| Crystal | Space group | System | Functional | Remark | Result | expt. |
|---|---|---|---|---|---|---|
| hexagonal Al1 B2 N3 | P63mc, hexagonal | -0.5% biaxial strain in the (0001) plane | DFT-LDA | without LO-TO splitting | top zone-centre optical mode 1258 cm⁻¹ | - |
| cubic Cu1 W1 | Pm-3m, cubic | - | GGA-PBE | doubtful: the cell is unstable against strain in DFT | elastic constant C11 44.03 GPa; elastic constant C12 329.9 GPa; elastic constant C44 127.6 GPa | - |
| LaScO3 | P3m1 | - | DFT-LDA | - | average volume per atom 13.2 Å³ per atom | LaScO3 (Pnma): volume = 13.31 Å³/atom (diffraction) |
| monoclinic Al1 N4 Sc2 Y1 | Cm, monoclinic | -0.75% biaxial strain in the (100) plane | GGA-PBEsol | - | average volume per atom 11.3 Å³ per atom | - |
| Sc3In2N5 | I4/mmm | +1% biaxial strain in the (001) plane | GGA-PBE | - | min. optical phonon freq. at Γ (imag. as negative) 98.75 cm⁻¹ | - |
| monoclinic F8 Pd1 Pt1 | C2, monoclinic | -0.5% uniaxial strain along [100] | GGA-PBEsol | doubtful | directional harmonic mean hole mass ⟨1/mh*⟩⁻¹ 3.382 m0 | - |
| Cr3Si | Fm-3m | - | PET-OMat-S (machine-learned potential) | - | GH 90.11 GPa; E_Hill 227.4 GPa; elastic constant C11 235.3 GPa; elastic constant C12 121.0 GPa; elastic constant C44 122.2 GPa; Poisson's ratio (Hill) 0.262 | Cr3Si (Pm-3n): shear modulus = 137 GPa, Young's modulus = 351 GPa, Poisson's ratio = 0.286 |
| orthorhombic Ge3 Ni1 Ru5 Si3 | Imm2, orthorhombic | - | r²SCAN | - | D(E) averaged from about 0.4 eV below to about 0.4 eV above EF 0.401 states/eV per atom | - |
| monoclinic Ge1 Ni1 Pt1 Si1 | Pm, monoclinic | - | PET-OMat-S (machine-learned potential) | - | average volume per atom 14.5 Å³ per atom | - |
| W3MoO12 | P4 | - | SevenNet-0 (machine-learned potential) | - | average volume per atom 14.4 Å³ per atom | - |
| monoclinic Cd7 S1 Se2 Te4 | Cm, monoclinic | - | GGA-PBE | - | effective mass of electrons 0.05 m0 | - |
| tetragonal F1 H2 La1 | P4/mmm, tetragonal | - | PET-MAD-S 1.6 (machine-learned potential) | - | bulk modulus B 43 GPa | - |
| rhombohedral Al1 In1 N2 | R3m, rhombohedral | - | PBE0@PBE | - | computed VBM–CBM gap 2.52 eV | Al0.5In0.5N (alloy, wurtzite, P63mc): optical gap = 2.56 eV (film, sputtered on sapphire, degenerate n-type 10^20-10^21 cm-3, Burstein-Moss shifted) |
| orthorhombic Al1 Ga5 P6 | C222, orthorhombic | +2.4% biaxial strain in the (001) plane | r²SCAN | without LO-TO splitting | top zone-centre optical mode 435 cm⁻¹ | - |
| tetragonal Co4 Mn1 Ni3 | P-4m2, tetragonal | -1.5% biaxial strain in the (100) plane | MEAM (force field) | - | E(ε) − E(0) 4.085 meV/atom; mean in-plane stress (negative in compression) -3.994 GPa | - |
| tetragonal As2 Ga3 Sb1 | I-4m2, tetragonal | - | PET-MAD-S 1.6 (machine-learned potential) | - | average volume per atom 24.8 Å³ per atom | - |
| orthorhombic Al1 Co1 Mo1 Ti1 | Pmmm, orthorhombic | - | r²SCAN | doubtful: it includes the strain energy of another functional's geometry | ΔEf -0.21 eV per atom | - |
| tetragonal rutile VO2 | - | -1.5% uniaxial strain along [001] | GGA-PBEsol | - | mean lateral strain ε_lat 0.419 % | - |
| SnGe7 | P-43m | - | GGA-PBE | - | bulk modulus B 55 GPa | - |
| trigonal Al2 Ga1 In1 S6 | P-3m1, trigonal | - | MACE-MPA-0 (machine-learned potential) | - | bulk modulus B 87 GPa | - |
| monoclinic Hg1 Pb3 Se4 | Pm, monoclinic | - | GGA-PBEsol | - | average volume per atom 32.8 Å³ per atom | - |
| orthorhombic B5 Fe5 Ta4 V1 | Pmmn, orthorhombic | - | GGA-PBE | - | computed band gap on the k-point mesh, which may exceed the true gap (0 if below 0.1 eV) 0.00 eV | - |
| hcp Hf | - | - | GGA-PBEsol | - | a 3.157 Å; unit cell dimension c 4.988 Å; crystal density 13.77 g/cm^3; mean nearest-neighbour distance 3.089 Å | a = 3.19 Å (experimental value quoted from Kittel and Donohue), density = 13.3 g/cm³ (α) |
| trigonal Ga1 In1 P2 | P3m1, trigonal | - | GFN1-xTB (tight binding) | without LO-TO splitting | top zone-centre optical mode 370 cm⁻¹ | Ga1 In1 P2 (alloy, F-43m): highest zone-centre phonon = 372 cm⁻¹ (infrared transmission) |
| fcc Cu | - | - | TPSS | - | D(E) averaged from about 0.2 eV below to about 0.2 eV above EF 0.293 states/eV per atom; average vF 11.09 10⁵ m/s | - |
| orthorhombic Al1 B3 N3 P1 | Imm2, orthorhombic | at 3 GPa | HSE06@PBE | - | computed minimum direct band gap 2.931 eV | - |
| YScAlN3 | C2/m | - | MS2 | - | computed minimum direct band gap 0.769 eV | - |
| tetragonal O6 Pt1 Sr2 Te1 | I4/m, tetragonal | at 2 GPa | GGA-PBEsol | - | average volume per atom 13.6 Å³ per atom | - |
| hexagonal Ga1 In1 S2 | P-6m2, hexagonal | - | PET-OMat-S+D3(BJ) (machine-learned potential) | - | bulk modulus B 32 GPa | - |
| orthorhombic Al2 As2 Ga2 P1 Sb1 | Ama2, orthorhombic | - | GGA-PBEsol | - | effective mass of electrons 0.14 m0 | - |
| wurtzite SiC | - | +3% biaxial strain in the (0001) plane | GGA-PBE | without LO-TO splitting | top zone-centre optical mode 795 cm⁻¹ | unstrained SiC (3-layer polytype, F-43m): highest zone-centre phonon = 795 cm⁻¹ (Raman) |
| hexagonal As1 La1 | P63/mmc, hexagonal | started as wurtzite | GGA-PBE | - | bulk modulus B 50 GPa | As1 La1 (Fm-3m): bulk modulus = 92 GPa |